Calculations on tetragonal TiMo3 [P4/mmm, no. 123] with DFT (PBEsol) (remark: without LO-TO splitting) yield a highest optical phonon frequency at Γ of 303 cm⁻¹.
Calculations on alpha-germanium monotelluride [R3m, no. 160] with r2SCAN meta-GGA (remark: without LO-TO splitting) yield a highest optical phonon frequency at Γ of 156 cm⁻¹. Experimentally, it has a highest zone-centre phonon of 127 cm⁻¹ (rhombohedral ferroelectric, Raman scattering).
With DFT (PBEsol), we obtain for tetragonal Ti3SiCN3 [P4mm, no. 99] (remark: without LO-TO splitting) a highest optical phonon frequency at Γ of 671 cm⁻¹.
With DFT (PBEsol), we obtain for ScNi2Al [Fm-3m] (remark: without LO-TO splitting) a highest optical phonon frequency at Γ of 312 cm⁻¹.
Calculations on baddeleyite (zirconium dioxide) (at 6 GPa) with PET-OMAD-S (machine-learned potential) (remark: without LO-TO splitting) yield a highest optical phonon frequency at Γ of 730 cm⁻¹. In the lab, ZrO2 (monoclinic, P21/c) at ambient pressure shows a highest zone-centre phonon of 753 cm⁻¹ (powder, Raman spectroscopy).
With r2SCAN meta-GGA, we obtain for WMoCSi [P3m1] (remark: without LO-TO splitting) a highest optical phonon frequency at Γ of 606 cm⁻¹.
With EAM (force field), we obtain for L10 titanium aluminide (+1.5% biaxial strain in the (001) plane) (remark: without LO-TO splitting) a highest optical phonon frequency at Γ of 407 cm⁻¹.
With MACE-MPA-0 (machine-learned potential), we obtain for Ta3Ni [Pm-3m] (remark: without LO-TO splitting) a highest optical phonon frequency at Γ of 122 cm⁻¹.
With DFT (PBE), we obtain for trigonal YAlN2 [P3m1, no. 156] (remark: without LO-TO splitting) a highest optical phonon frequency at Γ of 693 cm⁻¹.
Calculations on rock-salt niobium monocarbide [Fm-3m, no. 225] (+1.2% uniaxial strain along [110]) with MEAM (force field) (remark: without LO-TO splitting) yield a highest optical phonon frequency at Γ of 539 cm⁻¹. Experiment gives unstrained NbC (Fm-3m) a zone-centre TO phonon of 17 THz, or 567 cm⁻¹ (zone-centre optical mode, TO and LO not distinguished).
With DFT (PBEsol), we obtain for magnesium aluminum oxide spinel (remark: without LO-TO splitting) a highest optical phonon frequency at Γ of 743 cm⁻¹. Experiment gives MgAl2O4 (Fd-3m) a highest zone-centre phonon of 768 cm⁻¹ (cubic spinel, single crystal, confocal Raman).
With PET-OMAD-S (machine-learned potential), we obtain for tungsten aluminum boride MAB phase (remark: without LO-TO splitting) a highest optical phonon frequency at Γ of 743 cm⁻¹.
With DFT (PBEsol), we obtain for silver subfluoride (Ag2F) (remark: without LO-TO splitting) a highest optical phonon frequency at Γ of 257 cm⁻¹.
Calculations on rock-salt CaSe [Fm-3m] (at 6 GPa) with DFT (PBEsol) (remark: without LO-TO splitting) yield a highest optical phonon frequency at Γ of 220 cm⁻¹. Measurements on CaSe (Fm-3m) at ambient pressure find a highest zone-centre phonon of 168 cm⁻¹ (single crystal, infrared reflection).
With PET-OMAD-S (machine-learned potential), we obtain for TiWN2 [P-6m2] (remark: without LO-TO splitting) a highest optical phonon frequency at Γ of 624 cm⁻¹.
Calculations on delafossite copper gallium oxide [R-3m, no. 166] (+2.4% uniaxial strain along [0001]) with DFT (PBEsol) (remark: without LO-TO splitting) yield a highest optical phonon frequency at Γ of 668 cm⁻¹. As measured, unstrained CuGaO2 (rhombohedral delafossite, R-3m) has a highest zone-centre phonon of 729 cm⁻¹ (Raman spectroscopy).
Calculations on nitratine (sodium nitrate) [R-3c, no. 167] with DFT (PBEsol) (remark: without LO-TO splitting) yield a highest optical phonon frequency at Γ of 1412 cm⁻¹. In the lab, NaNO3 (R-3c) shows a highest zone-centre phonon of 1384 cm⁻¹ (powder, film, micro-Raman).
With PET-OMat-S (machine-learned potential), we obtain for tetragonal In3P2As [I-4m2, no. 119] (remark: without LO-TO splitting) a highest optical phonon frequency at Γ of 302 cm⁻¹.
Calculations on tetragonal ordered Ta0.5Nb0.5B [P4/mmm, no. 123] with PET-OMAD-S (machine-learned potential) (remark: without LO-TO splitting) yield a highest optical phonon frequency at Γ of 619 cm⁻¹.
With PET-OMat-S (machine-learned potential), we obtain for Pb2SnS2Se [I4/mmm] (remark: without LO-TO splitting) a highest optical phonon frequency at Γ of 161 cm⁻¹.
Calculations on thortveitite-type indium disilicate with DFT (PBEsol) (remark: without LO-TO splitting) yield a highest optical phonon frequency at Γ of 1131 cm⁻¹. Measurements on it find a highest zone-centre phonon of 1175 cm⁻¹ (infrared spectroscopy).
Calculations on hexagonal YGa2 [P6/mmm, no. 191] with DFT (PBEsol) (remark: without LO-TO splitting) yield a highest optical phonon frequency at Γ of 276 cm⁻¹.
With DFT (PBEsol), we obtain for LiZnN [F-43m] (at 10 GPa) (remark: without LO-TO splitting) a highest optical phonon frequency at Γ of 530 cm⁻¹.
With r2SCAN meta-GGA, we obtain for RuAl6 [R-3] (remark: without LO-TO splitting) a highest optical phonon frequency at Γ of 403 cm⁻¹.
Calculations on hcp Sc [P63/mmc] with DFT (PBEsol) (remark: without LO-TO splitting) yield a highest optical phonon frequency at Γ of 236 cm⁻¹. As measured, it has a highest zone-centre phonon of 230.5 cm⁻¹ (inelastic neutron scattering).
With PET-OMat-S (machine-learned potential), we obtain for tetragonal NbRuGe2 [I-4m2, no. 119] (remark: without LO-TO splitting) a highest optical phonon frequency at Γ of 274 cm⁻¹.
Calculations on trigonal Nb2ZrCN2 [P3m1, no. 156] with DFT (PBEsol) (remark: without LO-TO splitting) yield a highest optical phonon frequency at Γ of 633 cm⁻¹.
Calculations on orthorhombic PtCu2 [Immm, no. 71] with DFT (PBEsol) (remark: without LO-TO splitting) yield a highest optical phonon frequency at Γ of 220 cm⁻¹.
Calculations on β-cristobalite silicon dioxide [I-42d, no. 122] with DFT (PBEsol) (remark: without LO-TO splitting) yield a highest optical phonon frequency at Γ of 1111 cm⁻¹. In the lab, SiO2 (P42/mnm) shows a highest zone-centre phonon of 966.2 cm⁻¹ (Raman).
Calculations on AuGa2 [Fm-3m] with DFT (PBE) (remark: without LO-TO splitting) yield a highest optical phonon frequency at Γ of 134 cm⁻¹.
Calculations on tetragonal B2AsSb [P-4m2, no. 115] (+2.4% biaxial strain in the (001) plane) with PBE+D4 (remark: without LO-TO splitting) yield a highest optical phonon frequency at Γ of 652 cm⁻¹.
With DFT (PBEsol), we obtain for cubic InB3N4 [P-43m, no. 215] (remark: without LO-TO splitting) a highest optical phonon frequency at Γ of 996 cm⁻¹.